zinc-blende BeSe (ε_[110] = -1.2%, uniaxial) was studied in MACE-MPA-0 (machine-learned potential), where its volume equals 17.7 Å³/atom.
As measured, BP (F-43m) at ambient pressure has a volume of 11.68 Å³/atom (diffraction). wurtzite BP (at 2 GPa) was studied in PBE+D3(BJ), where its volume equals 11.3 Å³/atom.
CuCaO₂ (P4/mmm, tetragonal) was studied in revPBE, where its volume equals 12.3 Å³/atom.
MAX-phase AlTi₂N was studied in CHGNet 0.3.0 (machine-learned potential), where its volume equals 13.2 Å³/atom.
As measured, Ta3Sb (Pm-3n) has a volume of 18.24 Å³/atom (diffraction). Within LDA, Ta3Sb (Pm-3n) is found to have a volume of 17.5 Å³/atom.
Measurements on Li3Sb (Fm-3m) find a volume of 17.64 Å³/atom (diffraction). Li₃Sb (Fm3̄m, cubic) was studied in PBEsol+D3(BJ), where its volume equals 16.1 Å³/atom.
Experiment gives BeO (P63mc) a volume of 6.90 Å³/atom (diffraction). bromellite (BeO) was studied in PET-OMAD-S (machine-learned potential), where its volume equals 6.9 Å³/atom.
Measurements on unstrained ZnSe (F-43m) find a volume of 22.76 Å³/atom (diffraction). Within MACE-MPA-0 (machine-learned potential), zinc-blende ZnSe (F-43m) (+1% biaxial strain in the (001) plane) is found to have a volume of 23.9 Å³/atom.
Experimentally, RhY (Pm-3m) has a volume of 19.77 Å³/atom (diffraction). Within PET-OMAD-S (machine-learned potential), B2 RhY (Pm-3m) is found to have a volume of 19.3 Å³/atom.
In experiments on LiRuIn2 (Fm-3m), the volume is 16.69 Å³/atom (diffraction). LiRuIn2 (Fm-3m) was studied in PBEsol, where its volume equals 16.6 Å³/atom.
Measurements on CaSi2 (P-3m1) at ambient pressure find a volume of 22.25 Å³/atom (diffraction). Within r2SCAN, tr3-CaSi₂ (at 1 GPa) is found to have a volume of 22.1 Å³/atom.
In experiments on AgY (Pm-3m), the volume is 23.52 Å³/atom (diffraction). CsCl-type AgY was studied in LAK, where its volume equals 25.5 Å³/atom.
As measured, unstrained GaAs (F-43m) has a volume of 22.59 Å³/atom (diffraction). zinc-blende GaAs (F4̄3m, cubic) (under biaxial strain of +3% in the (001) plane) was studied in GFN1-xTB (tight binding), where its volume equals 24.8 Å³/atom.
Measurements on ZnAg (Pm-3m) find a volume of 15.72 Å³/atom (diffraction). ZnAg (Fd3̄m, cubic) was studied in r2SCAN, where its volume equals 15.8 Å³/atom.
Measurements on LiCl (Fm-3m) find a volume of 17.00 Å³/atom (diffraction). rock-salt LiCl (Fm3̄m, cubic) was studied in PBE, where its volume equals 17.1 Å³/atom.
In the lab, unstrained TaKO3 (Pm-3m) shows a volume of 12.69 Å³/atom (298 K, diffraction). Within r2SCAN, cubic TaKO₃ (ε_[001] = -1.5%, uniaxial) is found to have a volume of 12.6 Å³/atom.
In experiments on BN (F-43m) at ambient pressure, the volume is 5.91 Å³/atom (diffraction). Within GFN1-xTB (tight binding), w-BN (at 8 GPa) is found to have a volume of 5.8 Å³/atom.
Within SevenNet-0 (machine-learned potential), Zn₂SSe (P3m1, trigonal) (under biaxial strain of -0.8% in the (0001) plane) is found to have a volume of 21.7 Å³/atom.
Experiment gives unstrained SrF2 (Fm-3m) a volume of 16.26 Å³/atom (diffraction). Within PBE, cubic SrF₂ (Fm3̄m, cubic) (under biaxial strain of -3.6% in the (001) plane) is found to have a volume of 16.3 Å³/atom.
Na2PdH2 (I4/mmm) was studied in PBE, where its volume equals 14.6 Å³/atom.
Within PBEsol, Co₂RuNb (P4/mmm, tetragonal) is found to have a volume of 12.5 Å³/atom.
L12 Al₃Sc (Pm3̄m, cubic) was studied in r2SCAN, where its volume equals 17.1 Å³/atom.
PbCa₃Se₄ (Pm3̄m, cubic) was studied in PET-OMAD-S (machine-learned potential), where its volume equals 26.2 Å³/atom.
In the lab, ZnLa (Pm-3m) shows a volume of 26.37 Å³/atom (diffraction). CsCl-type ZnLa was studied in PBEsol, where its volume equals 25.1 Å³/atom.